Calculated properties

[hybrid DFT (HSE06)] monoclinic SSe₂Zn₃ (Cm), antimony-for-selenium substitution (site 1 of 4), 1 in 12: theoretical largest gap near EF = 1.723 eV, theoretical ε(lowest unoccupied) − ε(highest occupied) = 0.000 eV
[DFT-PBEsol] monoclinic CaGe₂O₇Ti (C2), fluorine-for-oxygen substitution (site 2 of 4), 1 in 21: substitution energy = 0.64 eV
[SevenNet-0 (machine-learned potential)] Ca4PtAu (C2/c), (001) surface, 5.5 Å film: surface formation energy = 0.38 J m-2
[HSE06+D3] α-MgCl2 (R-3m), sheet, 4 layers: electron band mass = 0.36 m_0
[hybrid DFT (HSE06)] NbRhCoGa (F-43m), (110) surface, 10.7 Å film: mean density of states in a window of roughly ±0.2 eV centred on EF = 0.190 states/eV per atom, spin polarization near the Fermi level = 19.98 %, maximum local spin moment = 1.794 μ_B
[hybrid DFT (HSE06)] tetragonal RhTa₂Zr₂(101) surface (I4/mmm), 6.5 Å film: mean density of states in a window of roughly ±0.2 eV centred on EF = 0.598 states/eV per atom
[vdW-DF3-opt2] ZrPt2S6 (C2/m) (remark: doubtful: it includes the strain energy of another functional's geometry): E_form = -0.86 eV/atom
[DFT (r2SCAN)] orthorhombic Au₂K₂Te₄Zr (C222): cell volume per atom = 33.0 A^3/atom
[DFT-PBEsol] tetragonal Ga₂PSb(110) surface (I4̄2d), 16.3 Å film: electron affinity χ = 4.15 eV
[hybrid DFT (HSE06)] monoclinic Ta₁₀W(100) surface (C2/m), 11.7 Å film: theoretical band gap = 0.00 eV
[HISS] tetragonal GdOSn (P4/nmm): maximum local spin moment = 6.934 μ_B
[DFT-PBEsol] tetragonal AlCo₂GaIr₂Ti₂ (P4̄m2), neutral cobalt-on-titanium antisite (site 1 of 2), 32-atom cell, from the pure elements: E_f = 2.25 eV
[r²SCAN0] orthorhombic AlGeO₅Y (Pbam), fluorine-for-oxygen substitution (next to 2 Ge), 1 in 20: theoretical largest gap near EF = 4.315 eV, theoretical ε(lowest unoccupied) − ε(highest occupied) = 1.443 eV, total spin magnetic moment of the cell = 1 μ_B, maximum local spin moment = 0.126 μ_B
[hybrid DFT (HSE06)] monoclinic CNbTa₃(110) surface (C2/m), 12.5 Å film (remark: doubtful: it includes the strain energy of another functional's geometry): surface formation energy = 3.34 J m-2
[DFT (LDA)] tetragonal CGe₂Mn₂Zr₂(100) surface (I4/mmm), 9.5 Å film: net magnetic moment μ = 0.63 μB per atom
[DFT (r2SCAN)] hexagonal AsPtY (P6₃/mmc): mean density of states in a window of roughly ±0.4 eV centred on EF = 0.248 states/eV per atom
[DFT-PBEsol] HfSe₆SnZr, 2D form: theoretical largest gap near EF = 0.437 eV, theoretical ε(lowest unoccupied) − ε(highest occupied) = 0.071 eV
[r²SCAN+SOC] orthorhombic AlAu₂Ca (Pnma): mean density of states in a window of roughly ±0.4 eV centred on EF = 0.324 states/eV per atom
[DD-r²SCANH] hexagonal AlBa₃N₃ (P6₃/m), neutral aluminum self-interstitial, 42-atom cell: theoretical largest gap near EF = 0.894 eV, theoretical ε(lowest unoccupied) − ε(highest occupied) = 0.894 eV, total spin magnetic moment of the cell = 1 μ_B, maximum local spin moment = 0.093 μ_B
[DD-r²SCANH] fergusonite lutetium niobate (C2/c), bismuth-for-niobium substitution, 1 in 4: theoretical largest gap near EF = 4.566 eV, theoretical ε(lowest unoccupied) − ε(highest occupied) = 4.566 eV
[DFT-PBEsol] monoclinic SmTaO₄ (samarium tantalate) (P2/c): unit-cell edge length a = 5.182 angstrom, b = 5.515 angstrom, c = 5.354 angstrom; vs lab value: a = 5.207, b = 5.554, c = 5.395 Å (X-ray diffraction, on the paper's own axes)
[hybrid DFT (HSE06)] Sc5PtIn4 (P4/mmm), (110) surface, 9.2 Å film: work function = 3.73 eV
[HISS] InAlPSb (P3m1), (11-20) surface, 8.5 Å film: theoretical band gap = 1.89 eV
[hybrid DFT (HSE06)] monoclinic Cl₄K₂RbTl (P2/m), selenium-for-chlorine substitution (next to 3 K, 1 Rb and 2 Tl), 1 in 16: unit-cell edge length a = 7.939 angstrom, b = 4.558 angstrom, c = 7.969 angstrom, ⟨d⟩ from the doped site to its 6 NNs = 3.291 angstrom, per-atom volume change ΔV/V0 = 0.575 %